Simulation summary

With HSE06, we obtain for a neutral O vacancy (4-fold site) in LaLuO3 [P63/mmc] (30-atom cell) a calculated maximum gap around the Fermi energy of 3.608 eV and a calculated gap between the highest occupied and lowest unoccupied levels of 0.873 eV. As measured, LaLuO3 (Pnma) has an optical gap of 5.6 eV (at an unstated temperature, on a single crystal).

Calculations on a neutral I vacancy (site 2 of 2) in RbScTl2I6 [R3] (30-atom cell) with DSH yield a calculated maximum gap around the Fermi energy of 2.197 eV, a calculated gap between the highest occupied and lowest unoccupied levels of 1.165 eV, a total spin magnetic moment of the cell of 1 μ_B and a largest local spin magnetic moment μ_spin of 0.815 μ_B.

Calculations on ecandrewsite (ZnTiO₃) with PBEsol yield a calculated maximum gap around the Fermi energy of 3.066 eV and a calculated gap between the highest occupied and lowest unoccupied levels of 3.066 eV. In the lab, ZnTiO3 (R-3) shows a band gap of 3.06 eV.

Calculations on a neutral Li-on-Ca antisite (8-fold site) in Li4Ca3Si2N6 [C2/m] (30-atom cell) with MGGAC (remark: doubtful: the moment doesn't fit the electron count, so bands are partly filled on this k-mesh) yield a calculated maximum gap around the Fermi energy of 3.352 eV and a calculated gap between the highest occupied and lowest unoccupied levels of 0.000 eV.

Calculations on Cu substituting for In in InNbO4 [P2/c] (12.5% Cu) with HSE06 yield a calculated maximum gap around the Fermi energy of 2.491 eV, a calculated gap between the highest occupied and lowest unoccupied levels of 2.072 eV, a total spin magnetic moment of the cell of 2 μ_B and a largest local spin magnetic moment μ_spin of 1.119 μ_B.

Calculations on a substitutional B impurity at the C site (site 1 of 4) in AgC₆F₅ [#63] (8.33% B doping) with r2SCAN+D3(BJ) yield a calculated maximum gap around the Fermi energy of 1.939 eV and a calculated gap between the highest occupied and lowest unoccupied levels of 0.353 eV.

Calculations on CuSiO₃ [#51] with PBE0 (remark: not the ground state; doubtful) yield a calculated maximum gap around the Fermi energy of 4.606 eV. Experimentally, CuSiO3 (dehydrated dioptase, R-3) has a band gap of 3.52 eV (powder, 300 K, UV-VIS reflectance).

With r2SCAN, we obtain for a substitutional O impurity at the S site in Ga₂S₂Te [#109] (1 in every 16 substituted) a calculated maximum gap around the Fermi energy of 2.418 eV and a calculated gap between the highest occupied and lowest unoccupied levels of 2.418 eV.

With r2SCAN+rVV10, we obtain for stannite Cu₂CdSnS₄ [#121] (remark: doubtful) a calculated maximum gap around the Fermi energy of 0.382 eV. When it is measured, the band gap is 1.24 eV (stannite, 300 K, direct, average or recommended value).

Calculations on a neutral vacant S site in PbSn₂SSe₂ [#139] (30-atom supercell) with HSE06 yield a calculated maximum gap around the Fermi energy of 0.284 eV and a calculated gap between the highest occupied and lowest unoccupied levels of 0.284 eV.

Calculations on K₂Li₂PbO₄ [#12] with HLE17 yield a calculated maximum gap around the Fermi energy of 2.117 eV and a calculated gap between the highest occupied and lowest unoccupied levels of 2.117 eV.

With B1WC, we obtain for a neutral S vacancy (site 4 of 8) in Cd5Zn5S8Se2 [Cm] (40-atom cell) a calculated maximum gap around the Fermi energy of 2.397 eV and a calculated gap between the highest occupied and lowest unoccupied levels of 2.397 eV.

With AM05, we obtain for a substitutional Pb impurity at the Nb site in BaNb₂O₆ [#55] (12.5% Pb doping) a calculated maximum gap around the Fermi energy of 2.487 eV and a calculated gap between the highest occupied and lowest unoccupied levels of 0.000 eV. In experiments on undoped BaNb2O6 (C2221), the band gap is 3.77 eV (powder, diffuse reflectance).

Calculations on Co substituting for Zn (site 1 of 2) in Zn3V2O8 [Cmce] (1 in 6) with r2SCAN yield a calculated maximum gap around the Fermi energy of 1.375 eV and a calculated gap between the highest occupied and lowest unoccupied levels of 1.375 eV. Experimentally, undoped Zn3V2O8 (Cmce) has a band gap of 2.96 eV (powder, UV-vis absorption edge with integrating sphere).

With HSE06, we obtain for a substitutional P impurity at the Te site in MgCd₂HgTe₄ [#82] (1 in every 16 substituted) (remark: doubtful: the cells may be in different spin or electronic states, so their differences needn't come from the stated change) a calculated maximum gap around the Fermi energy of 1.476 eV.

With HSE06, we obtain for a neutral S vacancy (site 2 of 5) in Cd2Zn3S5 [Cm] (30-atom cell) a calculated maximum gap around the Fermi energy of 2.548 eV and a calculated gap between the highest occupied and lowest unoccupied levels of 2.548 eV.